Simulation summary

Task: estimate the HSE06 result for cubic Mg2NSc6 (space group No. 225).
Answer: Poisson's ratio (Hill) 0.195, polycrystalline longitudinal sound velocity 6.732 km/s, polycrystalline shear wave velocity 4.144 km/s and Debye temperature from elastic wave velocities 491.9 K

Task: estimate the WC result for orthorhombic SSe2Y2 (space group No. 71) ((100) in-plane biaxial strain of +3%, no out-of-plane cell relaxation).
Answer: calculated smallest direct gap 1.464 eV

Task: estimate the PBEsol result for trigonal Al2GaP3 (space group No. 157).
Answer: ΔE_f -0.52 eV/atom

Task: estimate the MACE-MPA-0 (machine-learned potential) result for hexagonal AlB4Mo (space group No. 191).
Answer: volume 8.7 Å³ per atom

Q: What does r2SCAN give for CoO2Pd delafossite (under uniaxial strain of +1.5% in the [0001] direction, other dimensions fixed) (remark: doubtful: two programs disagree under PBEsol)?
A: The free-carrier plasma energy in the c direction is 0.278 eV and the out-of-plane (c-axis) ρλ product is 3915 10⁻¹⁶ Ω m².
As measured, CoO2Pd (R-3m) has a plasma energy of 0.285 eV (along c, at room temperature, from a fit to reflectance spectra, on a single crystal).

Q: What does PET-OMAD-S (machine-learned potential) give for rhombohedral AlInS3 (space group No. 155)?
A: The G_H is 35.88 GPa, the VRH-averaged elastic modulus E is 94.87 GPa, the elastic stiffness coefficient c11 is 146.8 GPa, the elastic stiffness coefficient c12 is 73.39 GPa, the elastic stiffness coefficient c13 is 55.72 GPa and the elastic stiffness coefficient c33 is 139.4 GPa.

Q: What does mBJ give for normal spinel Mg2TiO4 (space group Fd-3m)?
A: The calculated smallest direct gap is 5.425 eV.

Q: What does optB86b-vdW give for orthorhombic Mg2S3TeZn2 (space group No. 38)?
A: The calculated smallest direct gap is 1.040 eV.